Computed values

| Crystal | Symmetry | System | experiment | Method | Result |
|---|---|---|---|---|---|
| Mo₂CaB₆ | P6/mmm, No. 191 | - | - | DFT (PBE) | magnetic moment per atom 0.00 μ_B/atom |
| Pt₂PdCl₆ | C2/m, No. 12 | - | - | GLLB-SC | computed difference between the direct and fundamental band gaps (GLLB-SC) 0.24 eV |
| MnBaAsH | P4/nmm, No. 129 | double counting: following, kelvin: 600 | - | PBEsol+DMFT at 600 K, paramagnetic | energy gap from paramagnetic DMFT 1.1 eV; max. long-lived local moment mz (DMFT, PM phase) 4.6 μ_B; largest instantaneous local magnetic moment along one axis from DMFT 4.64 μ_B |
| TlAuS | Imma | - | - | r2SCAN+rVV10 | magnetic moment per atom 0.00 μ_B/atom |
| Al₂CuZr | R-3m, No. 166 | - | - | DFT (PBEsol) | formation enthalpy -0.47 eV atom⁻¹ |
| Li2SO4 | Cmcm | - | - | hybrid DFT (HSE06) | computed min. direct gap 8.63 eV |
| Pt₃Tl₂SeS₃ | Cm, No. 8 | - | - | r2SCAN+rVV10 | volumetric mass density 10.18 g/cm^3; energy relative to the most stable decomposition products 42 meV per atom; cohesive energy 4.35 eV atom⁻¹ |
| CoFeHf₂Sb₂ | I-42d, No. 122 | - | - | DFT (PBE) | formation enthalpy -0.52 eV atom⁻¹ |
| Co₂Mg₄GeO₈ | I4/mmm, No. 139 | - | - | hybrid DFT (HSE06) | computed band gap 4.37 eV |
| alpha-MoB₂ | P6/mmm, No. 191 | - | formation enthalpy = -96.2 kJ/mol (hexagonal, 298 K) | DFT (r2SCAN) | formation enthalpy -0.28 eV atom⁻¹ |
| Ti₂EuNaO₆ | P1, No. 1 | - | - | the Hubbard-I limit (on PBEsol, with multiplets scaled to measurement) | mean lanthanide oxidation state in the Hubbard-I limit 3; CT energy (filled bands → 4f) 3.1 eV |
| Mg(ClO₄)₂·4H₂O | C2/m, No. 12 | - | Mg(ClO4)2(H2O)4 (phase not stated): formation enthalpy = -1836.3 kJ/mol, or -0.82748 eV/atom (298 K) | r2SCAN+rVV10 | formation enthalpy -0.85 eV atom⁻¹ |
| BaBe₂B₂O₆ | C2/m, No. 12 | - | BaBe2B2O6 (Fddd): volume = 10.89 Å³/atom (diffraction) | DFT (r2SCAN) | V/N 11.0 Å3/atom |
| Cr₃GaZn₂Se₈ | R-3m, No. 166 | - | - | DFT (r2SCAN) | formation enthalpy -0.81 eV atom⁻¹ |
| Cs2LiCrBr6 | P-3m1 | - | - | r2SCAN+rVV10 | volumetric mass density 4.39 g/cm^3; energy relative to the most stable decomposition products -19 meV per atom; cohesive energy 3.25 eV atom⁻¹ |
| CaNi4Sn2 | I4/mcm | - | - | DFT (r2SCAN) | magnetic moment per atom 0.00 μ_B/atom |
| LaF₃ | Pmmn, No. 59 | - | LaF3 (hexagonal, P-3c1): density = 5.9 g/cm³ (298 K) | DFT (r2SCAN) | volumetric mass density 6.41 g/cm^3 |
| V₂BiNaO₆ | P4mm, No. 99 | - | - | r2SCAN+rVV10 | maximum on-site magnetic moment 0.69 μ_B; magnetization 0.00 T; energy of the lowest non-ferromagnetic order relative to the ferromagnetic state -13 meV per magnetic atom |
| GaNaCs₂P₂ | Ibam, No. 72 | - | - | rev-vdW-DF2 | formation enthalpy -0.52 eV atom⁻¹ |
| Al₂LaSi₂ | P-3m1, No. 164 | - | - | DFT (r2SCAN) | rigidity modulus 44 GPa; E 110 GPa |
| BeK₂SiS₄ | C2, No. 5 | - | - | DFT (r2SCAN) | formation enthalpy -1.27 eV atom⁻¹ |
| LiSbO₃ | R3c, No. 161 | - | - | DFT (r2SCAN) | formation enthalpy -1.83 eV atom⁻¹ |
| TaGaRa₂O₆ | Fm-3m, No. 225 | - | - | DFT (r2SCAN) | volumetric mass density 9.71 g/cm^3; energy relative to the most stable decomposition products 31 meV per atom; cohesive energy 5.96 eV atom⁻¹ |
| GaCuI₄ | I-4, No. 82 | - | - | DFT (PBE) | volumetric mass density 4.28 g/cm^3; energy relative to the most stable decomposition products -30 meV per atom; cohesive energy 2.31 eV atom⁻¹ |